Relaxed structures from a DFT study of Cr on Si's site in Si3N4 (P31c)

They can include metastable forms and reference structures, such as a clean host or a free molecule. Learned potentials proposed many of the starting structures, and made any amorphous part.

A periodic cell (CrN48Si35, charge -2, atomic moments summing to 3.3 μB), relaxed in r2SCAN with forces of up to 0.13 eV/Å left:
84
Lattice="3.8763 -6.7139 5.6197 -7.7525 0 5.6197 -3.8763 -6.7139 -5.6197" pbc="T T T"
N -3.852 -6.741 -3.985
N -2.691 -8.866 -2.602
N -6.351 -6.715 -2.565
N -2.595 -4.598 -2.587
N -5.029 -9.327 -1.278
N -8.79 -6.392 -1.255
N -1.024 -6.354 -1.263
N -1.149 -2.635 -1.272
Si -3.552 -8.384 -1.154
N -3.896 -6.663 -1.201
Si -5.52 -6.111 -1.156
Si -2.562 -5.571 -1.16
N -5.656 -4.385 -1.173
Cr -1.34 -10.063 -0.019
Si -6.164 -9.589 0.005
Si -7.968 -7.252 0.01
Si -0.215 -7.249 -0.002
Si -5.242 -3.251 0.036
Si -2.305 -2.878 0.009
N -2.727 -8.663 0.246
N -6.327 -6.732 0.236
N -2.678 -4.562 0.232
N -8.769 -7.034 1.549
N -1.037 -6.989 1.534
N -1.684 -2.305 1.539
N -5.587 -9.017 1.555
Si -10.305 -7.856 1.648
Si -2.567 -7.808 1.646
N -5.021 -4.053 1.562
Si 0.291 -11.736 1.68
Si -5.504 -7.279 1.664
N -3.897 -6.665 1.706
Si -3.562 -4.988 1.666
Si -1.621 -0.555 1.652
N -1.18 -10.993 1.768
N -3.883 -11.177 2.528
N -7.738 -4.471 2.487
N -0.002 -4.493 2.474
Si -4.1 -12.859 2.832
Si -5.227 -10.149 2.828
Si -7.976 -6.156 2.827
Si -0.215 -6.183 2.811
Si -6.178 -3.813 2.811
Si 1.585 -3.844 2.781
Si -9.096 -3.438 2.795
Si -1.327 -3.437 2.813
Si -2.304 -10.528 2.869
N -6.502 -11.315 3.035
N 1.361 -6.857 3.035
N -6.328 -6.671 3.046
N -2.626 -4.578 3.047
N -6.54 -2.129 3.031
N -2.657 -8.823 3.051
N 2.283 -4.588 4.088
N -5.549 -4.381 4.328
N -4.998 -9.345 4.355
N -1.025 -6.392 4.358
Si 2.247 -6.205 4.39
Si -6.467 -12.294 4.474
Si -3.555 -8.403 4.463
N -3.874 -6.697 4.484
Si -5.505 -6.114 4.472
Si -2.554 -5.576 4.465
Si -7.428 -1.717 4.461
N -7.634 -8.818 5.159
N -0.007 -8.943 5.324
N -3.857 -2.218 5.284
Si -6.203 -9.581 5.599
Si -0.214 -7.251 5.632
Si -5.202 -3.254 5.594
N 1.434 -6.751 5.831
N -6.486 -2.12 5.83
N -6.558 -11.279 5.858
N -2.627 -8.789 5.862
N -6.325 -6.642 5.875
N -2.661 -4.564 5.85
N -5.53 -9.034 7.129
N -5.022 -4.056 7.102
N -1.028 -7 7.167
Si -2.566 -7.806 7.281
Si -5.523 -7.303 7.255
N -3.89 -6.694 7.289
Si -3.58 -4.988 7.281
N -3.862 -6.756 10.081

A periodic cell (CrN48Si35, charge -3, atomic moments summing to 3.7 μB), relaxed in r2SCAN with forces of up to 0.29 eV/Å left:
84
Lattice="3.8763 -6.7139 5.6197 -7.7525 0 5.6197 -3.8763 -6.7139 -5.6197" pbc="T T T"
N -3.788 -6.786 -4.014
N -2.672 -8.861 -2.596
N -2.605 -4.568 -2.599
N -6.386 -6.781 -2.532
N -1.647 -11.224 -1.405
N -5.038 -9.311 -1.293
N -8.797 -6.424 -1.266
N -1.026 -6.351 -1.275
N -1.149 -2.621 -1.276
Si -3.563 -8.362 -1.176
N -3.906 -6.635 -1.232
Si -5.531 -6.091 -1.178
Si -2.565 -5.552 -1.174
N -5.669 -4.363 -1.203
Si -6.152 -9.588 -0.002
Si -7.954 -7.26 -0.001
Si -0.215 -7.269 -0.013
Si -5.253 -3.251 0.015
Si -2.303 -2.846 0.014
N -2.771 -8.632 0.216
N -6.32 -6.72 0.23
N -2.673 -4.544 0.225
Cr -1.365 -10.088 0.347
N -8.74 -7.053 1.545
N -1.037 -6.964 1.522
N -1.683 -2.267 1.533
Si 0.322 -11.774 1.65
N -5.586 -9.014 1.553
Si -10.271 -7.889 1.642
Si -2.554 -7.821 1.627
N -5.024 -4.049 1.55
Si -1.599 -0.459 1.649
Si -5.491 -7.273 1.653
N -3.887 -6.657 1.703
Si -3.559 -4.982 1.653
N -1.294 -11.455 1.824
N -3.905 -11.19 2.533
N -7.737 -4.467 2.49
N 0.002 -4.466 2.475
Si -4.103 -12.877 2.83
Si -2.305 -10.537 2.788
Si -5.23 -10.146 2.833
Si -7.968 -6.159 2.821
Si -0.213 -6.155 2.795
Si -6.175 -3.808 2.809
Si 1.595 -3.835 2.844
Si -9.094 -3.423 2.792
Si -1.331 -3.408 2.795
N -6.509 -11.31 3.039
N -2.675 -8.82 3.046
N 1.379 -6.798 3.022
N -6.319 -6.667 3.039
N -2.626 -4.564 3.036
N -6.543 -2.124 3.027
N -1.024 -6.384 4.344
N -5.537 -4.38 4.324
N -5.006 -9.34 4.355
Si 2.238 -6.144 4.404
Si -6.454 -12.297 4.472
Si -3.565 -8.405 4.459
N -3.87 -6.692 4.48
Si -5.501 -6.115 4.466
Si -2.552 -5.569 4.452
Si -7.431 -1.7 4.461
N -7.637 -8.835 5.177
N -0.019 -8.943 5.31
N -3.851 -2.229 5.292
Si -6.221 -9.586 5.607
Si -0.216 -7.251 5.617
Si -5.195 -3.268 5.604
N 1.428 -6.776 5.803
N -2.659 -4.563 5.846
N -6.474 -2.133 5.815
N -6.463 -11.306 5.866
N -2.635 -8.789 5.857
N -6.325 -6.628 5.868
N -5.519 -9.018 7.129
N -5.023 -4.06 7.13
Si -5.521 -7.287 7.248
N -1.034 -7.001 7.152
Si -2.568 -7.805 7.272
N -3.886 -6.688 7.28
Si -3.573 -4.986 7.281
N -3.871 -6.734 10.072

A periodic cell (CrN48Si35, charge +2), relaxed in DD-RSH-CAM with forces of up to 0.16 eV/Å left:
84
Lattice="3.8763 -6.7139 5.6197 -7.7525 0 5.6197 -3.8763 -6.7139 -5.6197" pbc="T T T"
N -3.882 -6.729 -3.976
N -2.658 -8.858 -2.62
N -6.333 -6.665 -2.59
N -2.599 -4.608 -2.607
N -1.676 -11.22 -1.404
N -5.01 -9.342 -1.263
N -1.034 -6.392 -1.276
N -1.168 -2.609 -1.271
Si -3.576 -8.401 -1.236
N -3.866 -6.713 -1.172
N -8.804 -6.362 -1.244
Si -5.511 -6.133 -1.152
Si -2.559 -5.575 -1.165
N -5.584 -4.403 -1.233
Cr -1.09 -10.139 0.014
Si -6.177 -9.589 0.01
Si -7.976 -7.248 0.009
Si -0.204 -7.144 0.017
Si -5.225 -3.271 0.025
Si -2.309 -2.887 0.013
N -2.57 -8.848 0.2
N -6.327 -6.748 0.22
N -2.679 -4.571 0.213
N -5.535 -9.024 1.532
N -8.791 -6.988 1.53
N -1.049 -7 1.525
N -5.032 -4.096 1.541
N -1.68 -2.32 1.546
Si -10.301 -7.826 1.616
Si -5.509 -7.287 1.648
N -3.877 -6.709 1.646
Si -3.564 -5.004 1.642
Si 0.303 -11.759 1.697
N -1.173 -10.847 1.655
Si -2.564 -7.804 1.698
Si -1.642 -0.587 1.654
N -3.897 -11.189 2.527
N -7.746 -4.469 2.516
N 0.004 -4.498 2.55
Si 1.554 -3.812 2.687
Si -4.112 -12.871 2.831
Si -5.239 -10.152 2.813
Si -0.239 -6.193 2.837
Si -7.971 -6.148 2.809
Si -6.174 -3.825 2.807
Si -9.083 -3.433 2.82
Si -1.361 -3.448 2.822
Si -2.351 -10.547 2.888
N -6.537 -11.3 3.018
N -2.692 -8.855 3.028
N 1.381 -6.776 3.005
N -6.333 -6.684 3.03
N -2.616 -4.615 3.022
N -6.559 -2.146 3.019
N -5.032 -9.341 4.349
N -5.546 -4.387 4.328
Si -6.479 -12.303 4.425
N -1.04 -6.425 4.354
Si 2.226 -6.309 4.412
Si -5.496 -6.112 4.44
Si -7.428 -1.729 4.448
Si -3.563 -8.403 4.47
N -3.878 -6.709 4.457
Si -2.561 -5.589 4.455
N -0.002 -8.954 5.341
N -7.703 -8.824 5.32
N -3.861 -2.215 5.317
Si -6.156 -9.558 5.621
Si -0.248 -7.279 5.643
Si -5.201 -3.257 5.585
N -6.815 -11.198 5.764
N -2.614 -8.809 5.837
N 1.41 -6.753 5.833
N -6.315 -6.68 5.847
N -2.673 -4.562 5.827
N -6.486 -2.11 5.827
N -5.546 -9.036 7.142
N -5.027 -4.094 7.109
Si -5.499 -7.297 7.242
N -1.036 -7.01 7.173
Si -3.561 -5.019 7.235
Si -2.562 -7.833 7.269
N -3.88 -6.712 7.269
N -3.882 -6.741 10.063
